Computed values

## SnO [Pmn21, no. 31]
PBE+D3(BJ) results
calculated band-gap energy: 1.30 eV
experiment: SnO (P4/nmm): band gap = 0.7 eV

## CsPbCl3 [I4/mcm]
DFT-r2SCAN results
calculated band-gap energy: 2.58 eV

## RuCuAl2 [Cmmm, no. 65], -1.5% biaxial strain in (100), no Poisson relaxation
SCAN results
calculated band-gap energy: 0.00 eV

## In3GaN3As [P3m1, no. 156], sheared by +4.5% between the [0001] and [11-20] axes
DFT-r2SCAN results
calculated band-gap energy: 0.00 eV

## SnCSi2O8 [C2, no. 5], at 4 GPa
DFT-PBE results
calculated band-gap energy: 2.97 eV

## MgZnSn2O6 [R3, no. 146], -1.2% (0001) biaxial strain
DFT-PBE results
calculated band-gap energy: 2.15 eV

## CrAu7 [Fm-3m]
DFT-r2SCAN results
calculated band-gap energy: 0.00 eV

## GaAlPAs [Pmm2, no. 25]
GW (G₀W₀@PBE) results
calculated band-gap energy: 1.78 eV